We ran r²SCAN on P substituting for C (P_C) (site 1 of 2) in CSi₃ (P3m1) (1 in 8) and found that its density of states within about 0.4 eV of the Fermi level is 0.149 states/eV per atom. When I substituting for S (I_S) (site 3 of 3) in ordered PdSe₀.₇₅S₁.₂₅ (R3) (20% I) is calculated with GGA-PBE, the density of states within about 0.4 eV of the Fermi level is 0.614 states/eV per atom. We ran HSE06@PBE on the (110) surface of pyrite-type ZnSe2 (Pa-3) (8.8 Å film) and found that its calculated band gap is 1.78 eV. We ran HSE on the (010) surface of Mg5ZnO6 (Cmmm) (6.3 Å film) and found that its electron affinity is 1.69 eV. We ran HSE06@PBE on C substituting for N (C_N) (site 4 of 4) in alpha-silicon nitride (1 in 16) and found that its calculated widest gap near the Fermi level is 3.146 eV, its calculated gap between filled and empty levels is 2.546 eV, its net spin moment of the cell is 1 μB and its largest spin moment on one atom is 0.230 μB. As measured, undoped Si3N4 (P31c) has an optical gap of 5.6 eV (powder, diffuse reflectance edge). When ZrMoN₂ (P6̄) is calculated with vdW-DF-C09 (remark: doubtful), the density of states within about 0.4 eV of the Fermi level is 0.287 states/eV per atom. When a 2D slab of lead diiodide (P6₃mc) (4 layers) is calculated with RPBE+D3, the ionization potential is 5.83 eV. We ran GGA-PBEsol on the (1 0 0) SnGeSi surface (Imm2) (6.2 Å film, hydrogen-capped) and found that its ionization potential is 4.55 eV. We ran GGA-PBEsol on N substituting for S (N_S) (next to 1 Hg and 3 Mg) in ordered Mg₀.₅Hg₀.₅S (R3m) (under +1.5% of biaxial strain in the (0001) plane ({111} on the underlying cubic axes), 7.14% N) and found that its lattice constant a is 4.158 Å, its lattice constant c is 19.14 Å, its mean distance from the doped site to its 4 nearest neighbours is 2.087 Å and its change in volume per atom is -1.815 %. We ran DFT-LDA on a (0001)-oriented slab of germanium oxide (about 10 Å thick, with S for the outermost O) and found that its electron affinity is 4.24 eV. When I substituting for S (I_S) (next to 1 Cd and 3 Hg) in ordered Cd₀.₅Hg₀.₅S (R3m) (1 in 14) is calculated with GGA-PBE, the substitution energy is 0.26 eV. We ran PW91 on the (112̄0) ordered Mg₀.₅Zn₀.₅Se surface (P3m1) (8.3 Å film) (remark: doubtful: it includes the strain energy of another functional's geometry) and found that its surface energy is 0.37 J/m². When a sheet of GeS2 (P42/nmc) (2 layers) is calculated with PET-OMAD-S+D3(BJ) (machine-learned potential), the cleavage energy is 0.48 J/m². We ran vdW-DF-cx on the (0 0 1) Fe₃Ni₂ surface (Immm) (6.7 Å film) and found that its density of states within about 0.2 eV of the Fermi level is 1.035 states/eV per atom, its spin polarisation near the Fermi level is -64.35 % and its largest spin moment on one atom is 2.595 μB. When the (0 0 1) Na₂CdSnS₄ surface (I4̄2m) (13.1 Å film) is calculated with PET-OMat-S (machine-learned potential), the surface energy is 0.59 J/m². When the (100) surface of SnPb2Ge3 (I-4m2) (6.7 Å film) is calculated with DFT-LDA, the calculated band gap is 0.00 eV. We ran GGA-PBEsol on a (010) film of CoB (about 11 Å thick, with Al for the outermost B) and found that its net magnetic moment is 0.08 μB per atom. When ordered W₀.₅Mo₀.₅N (P3m1) is calculated with PET-OMat-S (machine-learned potential), the volume is 11.9 Å³ per atom. We ran GGA-PBEsol on the (0 1 0) vanadium dioxide surface (Pnma) (7.6 Å film) and found that its largest spin moment on one atom is 1.170 μB. We ran GGA-PBEsol on the (0 1 0) orthorhombic dicalcium germanide surface (4.8 Å film) and found that its surface energy is 0.66 J/m². When Zr₁₂MnNiTe₄ (P6̄2m) is calculated with PET-OMat-S (machine-learned potential), the bulk modulus is 105 GPa. We ran SevenNet-l3i5 (machine-learned potential) on P substituting for C (P_C) (next to 3 Nb and 3 Ta) in Ta₂NbC₃ (P3̄m1) (1 in 12) and found that its substitution energy is 0.70 eV. When ordered Sc₀.₆In₀.₄N (Immm) is calculated with r²SCAN+rVV10 (remark: doubtful: it includes the strain energy of another functional's geometry), the formation energy is -1.34 eV per atom. When the (112̄0) LaCuO₃ surface (R3̄c) (11.0 Å film) is calculated with r²SCAN (remark: doubtful: it includes the strain energy of another functional's geometry), the surface energy is 1.08 J/m².